Computed values

trigonal ordered Mg₀.₂₅Cd₀.₅Zn₀.₂₅Te (P3m1, trigonal) was studied in DFT-PBEsol, where its formation energy equals -0.47 eV atom⁻¹.

ilmenite-type calcium metastannate (under biaxial strain of -4.5% in the (0001) plane, other dimensions fixed) was studied in DFT-HSE06, where its theoretical bandgap energy equals 5.60 eV. Experiment gives unstrained CaSnO3 (R-3) a band gap of 4.4 eV (powder, optical absorption).

monoclinic B₆As₅Sb (Pm, monoclinic) (biaxially strained by -1% in the (100) plane) was studied in GLLB-SC, where its theoretical minimum direct band gap equals 1.446 eV.

tetragonal SnCd₃SSe₃ (I4mm, tetragonal) (with the lattice vectors of SnGe₃SSe₃) was studied in DFT-r2SCAN, where its D(E) averaged from about 0.2 eV below to about 0.2 eV above EF equals 0.130 states/eV per atom.

Within r²SCAN+rVV10+SOC, tetragonal LuCdSn₂ (P4/nmm, tetragonal) is found to have a D(E) averaged from about 0.2 eV below to about 0.2 eV above EF of 0.410 states/eV per atom.

Within DFT-r2SCAN, orthorhombic Bi₂TeO₆ (Cmce, orthorhombic) (at a pressure of 9 GPa) is found to have a first-shell Te bond distance (max.) of 1.922 Å and a volumetric change of -6.405 %.

Within DFT-r2SCAN, hexagonal chromous sulfide (P6₃/mmc, hexagonal) (remark: not the ground state) is found to have an average volume per atom of 16.7 Å³/atom. In experiments on CrS (P63/mmc), the volume is 14.81 Å³/atom (diffraction).

tetragonal Ti₃NbCu₂ (P4/mmm, tetragonal) (biaxially strained by +2.4% in the (100) plane) was studied in vdW-DF-C09, where its D(E) averaged from about 0.2 eV below to about 0.2 eV above EF equals 1.412 states/eV per atom.

Within DFT (LDA), tetragonal MnCu₄Al₅ (P4/mmm, tetragonal) (remark: doubtful) is found to have a spin polarization P close to the Fermi level of -35.63 %.

trigonal In₃AlGa₂P₃Sb₃ (P31m, trigonal) (P31m ordered phase, 67% dissimilar pairs) was studied in DFT-HSE06, where its average volume per atom equals 27.3 Å³/atom.

Within DFT-r2SCAN, L11 PtCu (-1.5% strain along [112̄0], no Poisson relaxation) is found to have a mean NN distance of 2.639 Å, a smallest first-neighbour distance of copper of 2.639 Å and a first-shell Cu bond distance (max.) of 2.707 Å.

Within rMS-RPBEl, tetragonal BaPtSi₃ (I4mm, tetragonal) (biaxially strained by -1.5% in the (001) plane) is found to have an average volume per atom of 19.2 Å³/atom.

Within DFT-PBEsol, monoclinic LiAgIn₂Se₄ (C2, monoclinic) is found to have an average volume per atom of 26.5 Å³/atom.

tetragonal Sc₄PtAg₃ (P4/mmm, tetragonal) was studied in DFT-PBEsol, where its wavenumber of the lowest-lying optical phonon at the Brillouin zone centre (negative if imaginary) equals 55.62 cm-1.

monoclinic BiCrI₆ (C2, monoclinic) was studied in DD-RSH-CAM, where its theoretical bandgap energy equals 2.23 eV.

Within MACE-MPA-0 (machine-learned potential), cubic MoFe₄Au (F4̄3m, cubic) is found to have a longitudinal wave velocity of the polycrystalline aggregate of 5.316 km/s, a transverse acoustic velocity vT in polycrystalline form of 2.913 km/s and an elastic Debye temperature θD of 413.6 K.

Within r²SCAN+D3(BJ), monoclinic TaPtSe₃Te (Cm, monoclinic) is found to have an average volume per atom of 23.5 Å³/atom.

cubic Hf₃AuN (Pm3̄m, cubic) (biaxially strained by -1% in the (110) plane) was studied in rVV10, where its D(E) averaged from about 0.2 eV below to about 0.2 eV above EF equals 0.570 states/eV per atom, its strain-induced change in total energy equals 3.134 meV atom⁻¹ and its direction-averaged in-plane stress σip (positive for tension) equals -2.940 GPa.

rock-salt gallium monophosphide was studied in HSEsol+SOC, where its average volume per atom equals 16.3 Å³/atom. When GaP (F-43m) is measured, the volume is 20.24 Å³/atom (diffraction).

vacancy-ordered double perovskite cesium hexachloroplatinate(IV) (Fm3̄m, cubic) (uniaxially strained by +1.6% along [110]) was studied in PET-MAD-S 1.6 (machine-learned potential), where its average volume per atom equals 31.0 Å³/atom. In experiments on unstrained Cs2PtCl6 (Fm-3m), the volume is 29.41 Å³/atom (diffraction).

Within WC, Hf2Cu2GeSiSb2 (P-4m2) is found to have a D(E) averaged from about 0.2 eV below to about 0.2 eV above EF of 0.207 states/eV per atom.

monoclinic SnPb₅SeTe₅ (Cm, monoclinic) was studied in PET-OMAD-S (machine-learned potential) (remark: without LO-TO splitting), where its highest optical phonon frequency at Γ equals 117 cm-1.

monoclinic Na₂CdGeSe₃Te (Cm, monoclinic) (with the lattice vectors of Ag₂CdGeSe₃Te) was studied in DFT-r2SCAN, where its mean NN distance equals 2.489 Å and its average distance from the Na site to its 4 nearest neighbors equals 2.738 Å.

tetragonal CoPt₂Pd (P4/mmm, tetragonal) was studied in DFT-PBEsol (remark: without LO-TO splitting), where its highest optical phonon frequency at Γ equals 256 cm-1.

monoclinic In₅GaN₅As (Cm, monoclinic) (under biaxial strain of +2% in the (001) plane, other dimensions fixed) was studied in DFT-r2SCAN, where its theoretical bandgap energy equals 0.00 eV.

triclinic C₇H₆N₄Se₃ (P1̄, triclinic) was studied in DFT (LDA) (remark: doubtful), where its hole effective mass (harmonic mean over directions) equals 3.752 m_e.

monoclinic MnPt₂Ni₈ (C2/m, monoclinic) was studied in SevenNet-0 (machine-learned potential), where its G_VRH equals 63.91 GPa, its Young's modulus E in the Hill approximation equals 175.7 GPa, its isotropic Poisson ratio (VRH) equals 0.375, its longitudinal wave velocity of the polycrystalline aggregate equals 5.231 km/s, its transverse acoustic velocity vT in polycrystalline form equals 2.342 km/s and its elastic Debye temperature θD equals 345.0 K.

Within HSEsol, monoclinic CdZnPbO₄ (P2/m, monoclinic) is found to have a theoretical bandgap energy of 1.22 eV.

cubic B₄SbAs₃ (P4̄3m, cubic) was studied in MACE-MPA-0 (machine-learned potential), where its compression modulus equals 161 GPa.

Ti6PtIn (Pm-3) (at 3 GPa) was studied in DFT-r2SCAN, where its average volume per atom equals 16.4 Å³/atom.

Within MACE-MPA-0 (machine-learned potential), rhombohedral Pd₃Tl₂SeS (R3m, rhombohedral) is found to have an elastic stiffness constant C44 of 12.30 GPa, an isotropic Poisson ratio (VRH) of 0.340, a longitudinal wave velocity of the polycrystalline aggregate of 2.424 km/s, a transverse acoustic velocity vT in polycrystalline form of 1.193 km/s and an elastic Debye temperature θD of 142.9 K.

Within DFT-HSE06, tetragonal Cs₂TiClBr₅ (I4mm, tetragonal) is found to have a formation energy of -1.78 eV atom⁻¹.